Computed values

* Pt2Si3V (space group Pmc2_1), under biaxial strain of +2.4% in the (001) plane: GGA-PBEsol DOS near E_F (about ±0.4 eV) 0.387 states/eV per atom, elastic strain energy 17.02 meV atom⁻¹, ⟨σ_∥⟩ (tension positive) 7.883 GPa
* C5PbSi5Sn (space group P3m1): DFT-LDA DOS near E_F (about ±0.4 eV) 0.127 states/eV per atom
* FePd3 (space group P4/mmm): r²SCAN (remark: not the ground state) DOS near E_F (about ±0.4 eV) 0.786 states/eV per atom, maximum spin magnetic moment on a single atom 3.634 μB [lab value: FePd3 (Cu3Au (L1_2) type, ordered, Pm-3m): ordered moment = 3 μB (for Fe, extrapolated to 0 K, neutron diffraction and magnetization)]
* Al2Co3Pt3 (space group Fmmm), in the ferromagnetic phase: GGA-PBE DOS near E_F (about ±0.4 eV) 1.045 states/eV per atom, spin polarisation of the electronic states near the Fermi level -66.45 %, maximum spin magnetic moment on a single atom 1.542 μB
* Al4C5HfZr (space group R3m): revTPSS DOS near E_F (about ±0.4 eV) 0.155 states/eV per atom
* Ag2CuSn (space group P3m1), 8 GPa: revPBE+SOC DOS near E_F (about ±0.4 eV) 0.335 states/eV per atom
* Hf2WMoSi8 (space group Cmm2): SCAN DOS near E_F (about ±0.4 eV) 0.337 states/eV per atom
* CrMoN6Ti4 (space group C2/m), under uniaxial strain of +3.6% in the [100] direction: r²SCAN DOS near E_F (about ±0.4 eV) 0.368 states/eV per atom, spin polarisation of the electronic states near the Fermi level -7.39 %, maximum spin magnetic moment on a single atom 2.224 μB
* CdFeTe2 (space group P-4m2), under biaxial strain of +3% in the (001) plane, other dimensions fixed: GGA-PBE (remark: doubtful) DOS near E_F (about ±0.4 eV) 0.701 states/eV per atom, elastic strain energy 13.55 meV atom⁻¹
* ordered Mo5Ge1.5Si1.5 (space group Fmm2): PBE+D2 DOS near E_F (about ±0.4 eV) 0.693 states/eV per atom
* AlHf4N3 (space group P6_3/mmc), under biaxial strain of +1% in the (0001) plane: GGA-PBEsol DOS near E_F (about ±0.4 eV) 0.226 states/eV per atom, elastic strain energy 3.178 meV atom⁻¹, ⟨σ_∥⟩ (tension positive) 3.938 GPa
* NiNb2S5 (space group Cmcm), -1.5% biaxial strain in the (010) plane: DFT-LDA DOS near E_F (about ±0.4 eV) 0.295 states/eV per atom
* perovskite potassium cobalt fluoride: GGA-PBE (remark: doubtful) DOS near E_F (about ±0.4 eV) 0.770 states/eV per atom, maximum spin magnetic moment on a single atom 2.484 μB [lab value: ordered moment = 3.33 μB (powder, for Co, neutron diffraction)]
* HfN6Nb3Ti2 (space group C2/m), under uniaxial strain of -1% in the [001] direction: GGA-PBEsol DOS near E_F (about ±0.4 eV) 0.418 states/eV per atom, elastic strain energy 1.239 meV atom⁻¹, applied uniaxial stress (σ > 0 for tension) -3.813 GPa
* TaO2 (space group Pa-3): revPBE DOS near E_F (about ±0.4 eV) 0.699 states/eV per atom
* CHfNNb (space group R3m): r²SCAN+D3(BJ) DOS near E_F (about ±0.4 eV) 0.315 states/eV per atom
* HfMo2N3 (space group P-6m2), under biaxial strain of +1.2% in the (0001) plane: r²SCAN DOS near E_F (about ±0.4 eV) 0.411 states/eV per atom, elastic strain energy 5.110 meV atom⁻¹, ⟨σ_∥⟩ (tension positive) 6.145 GPa
* CHf6N5 (space group C2/m), under uniaxial strain of +0.8% in the [100] direction: r²SCAN DOS near E_F (about ±0.4 eV) 0.248 states/eV per atom, elastic strain energy 1.106 meV atom⁻¹, applied uniaxial stress (σ > 0 for tension) 4.016 GPa
* B3GaN2P2 (space group Cm), under biaxial strain of +2% in the (001) plane, other dimensions fixed: GFN1-xTB (tight binding) DOS near E_F (about ±0.4 eV) 0.120 states/eV per atom
* MnP-type nickel monosilicide (space group Pnma): GGA-PBEsol DOS near E_F (about ±0.4 eV) 0.266 states/eV per atom
* Ge2Sn (space group P3m1): PW91 DOS near E_F (about ±0.4 eV) 0.114 states/eV per atom
* ordered LaPd2Ga1.5Al1.5 (space group P6/mmm), under biaxial strain of +2% in the (10-10) plane: revPBE DOS near E_F (about ±0.4 eV) 0.430 states/eV per atom
* Sn3Si3C2Ge4 (space group Pmm2), +2% biaxial strain in the (100) plane: GGA-PBEsol DOS near E_F (about ±0.4 eV) 0.196 states/eV per atom, elastic strain energy 6.268 meV atom⁻¹, ⟨σ_∥⟩ (tension positive) 2.308 GPa
* HfN6Ti3Zr2 (space group C2/m), under biaxial strain of -1% in the (001) plane: BLYP DOS near E_F (about ±0.4 eV) 0.432 states/eV per atom
* Au2PdPt (space group P2/m): revPBE (remark: doubtful) DOS near E_F (about ±0.4 eV) 0.630 states/eV per atom
* SnGe2Sb2Te6 (space group R3m): rev-vdW-DF2 (remark: doubtful: the average over energy may be far from the value at the Fermi level itself, and can even change the other way) DOS near E_F (about ±0.4 eV) 0.247 states/eV per atom
* ordered Hf0.5Zr0.5N (space group P4mm), under biaxial strain of +1% in the (001) plane: GGA-PBEsol DOS near E_F (about ±0.4 eV) 0.312 states/eV per atom, ⟨σ_∥⟩ (tension positive) 6.175 GPa
* ordered PdNi3Ge3.5Si0.5 (space group Pm), under biaxial strain of -0.5% in the (001) plane: GGA-PBEsol DOS near E_F (about ±0.4 eV) 0.305 states/eV per atom, elastic strain energy 0.605 meV atom⁻¹, ⟨σ_∥⟩ (tension positive) -1.214 GPa
* Ge13Pb3 (space group P3m1), +0.75% shear deformation between [1-100] and [0001]: LAK DOS near E_F (about ±0.4 eV) 0.127 states/eV per atom
* pyrite-type palladium diselenide, under biaxial strain of -1% in the (111) plane: GGA-PBE DOS near E_F (about ±0.4 eV) 0.560 states/eV per atom, elastic strain energy 1.364 meV atom⁻¹, ⟨σ_∥⟩ (tension positive) -1.071 GPa
* Pb3CdSn2Te6 (space group Amm2), -3% biaxial strain in the (100) plane: revTPSS (remark: doubtful) DOS near E_F (about ±0.4 eV) 0.104 states/eV per atom
* CsCl-type HgMn: BLYP DOS near E_F (about ±0.4 eV) 0.628 states/eV per atom, maximum spin magnetic moment on a single atom 3.842 μB [lab value: ordered moment = 3.7 μB (powder, for Mn, neutron diffraction)]